Simulation summary

compound; space group; case; theory; result; measured
Na4CaP2; R-3m; -; HSE06; calculated direct band gap 1.62 eV; -
Li2TiTeO6; R3, no. 146; -; HSE06; calculated direct band gap 4.49 eV; Li2TiTeO6 (Pnn2): band gap = 3.67 eV
CsCu3Cd2S4; I-4m2, no. 119; -; HSE06; "calculated direct band gap 1.45 eV; density 5.10 g/cm3"; -
WMoO3; R3c, no. 161; -; r2SCAN+U; calculated direct band gap 2.50 eV; -
KNaO; P4/nmm, no. 129; -; HSE06; calculated direct band gap 3.94 eV; -
Li4CaMgO4; P-3m1, no. 164; -; HSE06; calculated direct band gap 6.08 eV; -
K3Bi2Br9; P321; -; HSE06; calculated direct band gap 3.50 eV; -
Tl2AgCuF6; Fm-3m, no. 225; -; r2SCANh; "calculated direct band gap 1.56 eV; density 7.51 g/cm3"; -
Rb2Ta2O3F6; P-3m1, no. 164; -; HSE06; "calculated direct band gap 5.55 eV; density 5.10 g/cm3"; -
SrRuO4; I41/a; -; r2SCAN; calculated direct band gap 0.93 eV; -
MnBr2; P-3m1; -; HSE06; calculated direct band gap 4.61 eV; MnBr2 (P-3m1): band gap = 5.1 eV (film, 2 layers, 1.7 K, scanning tunnelling spectroscopy)
RuAsS; Fdd2, no. 43; -; HSE06; calculated direct band gap 1.59 eV; -
SrFeF6; C2/m, no. 12; -; r2SCAN+U; calculated direct band gap 0.60 eV; -
AgCuB2S4; I-4; -; HSE06; calculated direct band gap 3.07 eV; -
SiC; Cmc21, no. 36; -; HSE06; calculated direct band gap 3.83 eV; SiC (3C, F-43m): smallest direct gap = 6.0 eV (298 K)
Sn2B2O3Te2; P3, no. 143; no spin; r2SCAN+rVV10; calculated direct band gap 0.58 eV; -
CuPN2; Pna21; -; HSE06; calculated direct band gap 3.91 eV; -
Cs2PoF6; P-3m1, no. 164; -; HSE06; "calculated direct band gap 6.13 eV; density 5.01 g/cm3; energy relative to the most stable decomposition products -4 meV/atom"; -
K2O; I41/amd, no. 141; -; HSE06; "calculated direct band gap 1.46 eV; density 1.78 g/cm3; energy relative to the most stable decomposition products 58 meV/atom"; K2O (cubic, Fm-3m): density = 2.32 g/cm³ (293 K, listed as specific gravity)
kesterite-type Cu2ZnSiSe4; -; -; HSE06; "calculated direct band gap 1.97 eV; density 5.17 g/cm3; energy relative to the most stable decomposition products -19 meV/atom"; "Cu2ZnSiSe4 (Pmn21): density = 5.25 g/cm³; Cu2ZnSiSe4 (wurtz-stannite, Pmn21): smallest direct gap = 2.35 eV (300 K)"
Mg2ZnBe2Se5; C2, no. 5; -; r2SCANh; "calculated direct band gap 3.93 eV; density 4.06 g/cm3; energy relative to the most stable decomposition products 41 meV/atom"; -
Sr2OI2; Ibam, no. 72; -; HSE06; calculated direct band gap 4.50 eV; -
LiMo2O5(AsO4); Pmmn, no. 59; -; r2SCANh; "calculated direct band gap 4.06 eV; density 3.80 g/cm3; energy relative to the most stable decomposition products 13 meV/atom"; -
HgSnF8; P-1; -; HSE06; calculated direct band gap 1.83 eV; -